When HoAl3 (space group Pm-3m) is calculated with r²SCAN, the cell volume per atom is 18.8 Å³/atom. In experiments on HoAl3 (R-3m), the volume is 18.98 Å³/atom (diffraction).
When Ta₆C₃N (space group R3, #146) is calculated with the Boltzmann equation for a metal (on r2SCAN's electron-phonon coupling, with PBEsol's spin-orbit correction), the electron λ_mfp (300 K, r2SCAN, any SOC correction applied) is 2.6 nm, the ρph(300 K) from r2SCAN with any SOC correction is 84.74 μΩ·cm, the electrical resistivity of a square nanowire 8 nm wide at room temperature (r2SCAN, with any SOC correction) is 102.7 μΩ·cm, the Drude relaxation time at room temperature is 6.21 fs, the maximum-to-minimum directional resistivity ratio from r2SCAN with any spin-orbit coupling correction is 1.05 and the electrical resistivity due to phonon scattering at room temperature in the direction of highest conductivity (r²SCAN plus any spin-orbit coupling correction) is 81.92 μΩ·cm.
When HfZr3C4 (space group R-3m) is calculated with r2SCAN, with independent particles, the imaginary part of the film's refractive index at 365 nm is 1.79 and the real part of the film's complex refractive index at 365 nm is 2.71.
We ran r²SCAN on Cu₂GeTe₃ (space group Imm2, #44) and found that its ρ is 6.01 g/cm3, its ΔE vs. competing phases is 12 meV per atom, its energy of cohesion is 3.20 eV/atom and its total DOS at the Fermi energy is 0.16 per eV per atom. Experiment gives Cu2GeTe3 (diamond type) a density of 6.14 g/cm³.
We ran r²SCAN on a (11̄1)-oriented surface of ordered Hf₀.₅Zr₀.₅O₂ (space group P1̄, #2) and found that its γ_surf is 1.20 J/m^2.
When Mn₄Fe₂Ga₃ (space group I4/mmm, #139) is calculated with r²SCAN, the modulus of rigidity (G) is 64 GPa and the modulus of elasticity in tension is 160 GPa.
We ran HSE on scheelite-type RbReO₄ and found that its ΔHf is -1.87 eV/atom. When RbReO4 (I41/a) is measured, the formation enthalpy is -256.9 kcal/mol, or -1.857 eV/atom (298 K).
When TlNbO4 (space group C2/c) is calculated with HSE, the computed minimum direct band gap is 3.21 eV and the computed band-gap energy (incl. SOC) is 3.13 eV.
We ran HSE on CaMg3Si4O12 (space group C2) and found that its net magnetic moment μ is 0.00 μB per atom.
When tetragonal tungsten bronze Sr₃Nb₅O₁₅ is calculated with r²SCAN, the net magnetic moment μ is 0.00 μB per atom.
When FeVMoO₇ (space group P1̄, #2) is calculated with r2SCAN+U, the modulus of rigidity (G) is 25 GPa and the modulus of elasticity in tension is 68 GPa.
We ran r²SCAN on a (021)-oriented surface of Cu₂CdSnTe₃Se (space group Cm, #8) (remark: may be polar) and found that its γ_surf is 0.36 J/m^2.
When PbSnO₃ (space group R3̄, #148) is calculated with AMSET without the carriers' screening of phonons (r2SCAN's bands fitted to HSE06's, with spin-orbit coupling), the relative contribution of polar optical phonons to hole scattering in the pure crystal at 900 K is 91 %, the AMSET p-type PF_best/PF_worst at 900 K and the optimal doping for the best axis is 1.2, the (S²σ)_max for hole doping along the highest-PF axis (AMSET, T = 900 K) is 7.4 μW/(cm K²), the AMSET electrical conductivity at 900 K for a hole concentration of 10¹⁹ cm⁻³ is 2 S/cm and the hole mobility at p = 10¹⁹ cm⁻³ and 900 K (AMSET) is 1 cm2/V·s.
When a (0001)-oriented surface of Hf₅CuPb₃ (space group P6₃/mcm, #193) is calculated with r²SCAN, the γ_surf is 1.44 J/m^2.
When CdAu2O4 (space group I41/amd) is calculated with r2SCAN+U, the ρ is 8.61 g/cm3 and the ΔE vs. competing phases is 156 meV per atom.
We ran r2SCAN+rVV10 on SrRhBi (space group P21/c) and found that its cell volume per atom is 27.1 Å³/atom.
When SnPN₃ (space group P2₁, #4) is calculated with HSE, the computed minimum direct band gap is 4.25 eV.
We ran r²SCAN on ordered Ga₀.₅Al₀.₅N (space group P3m1, #156) and found that its r2SCAN-BTE κl ∥ a at room temperature is 213.18 W m⁻¹ K⁻¹, its lattice thermal conductivity along the b axis at room temperature (BTE, r2SCAN) is 213.18 W m⁻¹ K⁻¹, its c-axis phonon thermal conductivity κph at room temperature (Boltzmann transport equation, r²SCAN meta-GGA) is 132.65 W m⁻¹ K⁻¹, its r2SCAN BTE mean free path Λ50 at 50% thermal conductivity accumulation at room temperature is 527.8 nm, its κL (avg., isotopically pure, 300 K, r2SCAN-BTE) is 199.78 W m⁻¹ K⁻¹ and its 4-phonon to total scattering rate ratio for heat-carrying modes (phonon BTE, r2SCAN, 300 K) is 2.7 %.
We ran HSE on ZnBe₂Te₃ (space group Cc, #9) and found that its hole Fermi surface complexity factor (HSE06) is 1.6, its minimum effective mass of holes over all directions at the HSE06 level is 0.39 mₑ, its largest eigenvalue of the HSE06 hole effective mass tensor is 0.46 mₑ, its minimum vertical separation between the two highest valence bands near the VBM (HSE06) is 0.01 eV, its assured Nv*K* for holes (HSE06) is 1.6 and its assured DOS mass md* for holes from HSE06 is 0.60 mₑ.
When a (114)-oriented surface of Mn₃Co₄Al (space group I4/mmm, #139) is calculated with r²SCAN, the γ_surf is 2.40 J/m^2.
When Sc₄CoAl (space group F4̄3m, #216) is calculated with revTPSS, the ρ is 3.76 g/cm3 and the total DOS at the Fermi energy is 0.86 per eV per atom.
We ran r²SCAN on ordered BeTe₀.₅Se₀.₅ (space group I4̄2d, #122) and found that its ρ is 4.71 g/cm3, its ΔE vs. competing phases is 28 meV per atom and its energy of cohesion is 3.77 eV/atom.
When Hg₃HfTe₂Cl₆ (space group P2₁/c, #14) is calculated with r2SCAN+rVV10, the cell volume per atom is 28.9 Å³/atom.
We ran HSE on CuGa₃As₂Se₂ (space group P4̄m2, #115) and found that its ΔHf is -0.53 eV/atom.